Calculated properties

| formula | space group | system | functional | result | experiment |
|---|---|---|---|---|---|
| Cu3AgIn5 | I-4m2 | +1.5% shear strain between [001] and [100] | BLYP | DOS near E$_F$ (about ±0.2 eV) 0.328 states/eV per atom | - |
| BaSeP2O8 | C2/m | -4.5% biaxial strain in the (001) plane | hybrid DFT (HSE06) | cell parameter a 7.796 angstrom; b-axis length 4.992 angstrom; c lattice constant 8.147 angstrom; D$_{calc}$ 4.275 g/cc; ⟨d$_{NN}$⟩ 1.658 angstrom; shortest P nearest-neighbour distance 1.507 angstrom | - |
| LaPb | I41/amd | - | rMS-RPBEl | DOS near E$_F$ (about ±0.2 eV) 0.683 states/eV per atom; average Fermi velocity 5.391 10⁵ m/s | - |
| SnBrI | Pnma | - | hybrid DFT (HSE06) | computed E$_g$^dir 3.076 eV; orientationally averaged effective hole mass (harmonic average) 0.548 m_0 | - |
| FeCoPtNi | Pmmm | (001) plane strained biaxially by +1%, remaining dimensions unchanged | DFT (r2SCAN) | magnetic moment per atom 1.49 μ_B/atom | unstrained Fe0.25Co0.25Ni0.25Pt0.25 (alloy, Fm-3m): saturation moment per atom = 1.464 μB (magnetization isotherm at 50 K) |
| Gd$_2$Rh$_3$Al | R$\bar{3}$m | pressurized to 5 GPa | DFT (r2SCAN) | DOS near E$_F$ (about ±0.2 eV) 0.411 states/eV per atom; spin polarization near the Fermi level 11.79 %; max. atomic spin moment m$_s$ 7.118 μB | - |
| FeNi$_5$ | P4/mmm | +1% (001) biaxial strain | PET-OMat-S (machine-learned potential) | cell volume per atom 11.0 Å3/atom | - |
| PdInF$_6$ | P$\bar{1}$ | +2.4% uniaxial deformation along [100], cell otherwise fixed | SevenNet-0 (machine-learned potential) | strain energy E$_s$ 0.811 meV per atom; stress along the uniaxial loading direction (positive for tension) 0.732 GPa | - |